Computed values

Q: What does PBEsol give for La4Ga2Si3Ge3 (space group C2)?
A: The lowest ω_opt(Γ) (< 0 if imaginary) is 38.67 cm^-1.

Task: estimate the LDA result for SrO2 (space group Cmcm).
Answer: lowest ω_opt(Γ) (< 0 if imaginary) 107.2 cm^-1

Q: What does r²SCAN give for GeO2 (space group Ima2) (+2% uniaxial strain along [100])?
A: The lowest ω_opt(Γ) (< 0 if imaginary) is 79.66 cm^-1, the orientationally averaged electronic relative permittivity εr,∞ is 2.321 and the static refractive index n(0) averaged over directions is 1.523.
Measurements on unstrained GeO2 (P42/mnm) find an electronic permittivity of 4.1 (in the basal plane). Measurements on unstrained GeO2 (amorphous) find a refractive index of 1.603 (at 656 nm).

Q: What does rVV10 give for W3MoS3Se5 (space group P3m1)?
A: The lowest ω_opt(Γ) (< 0 if imaginary) is 15.45 cm^-1.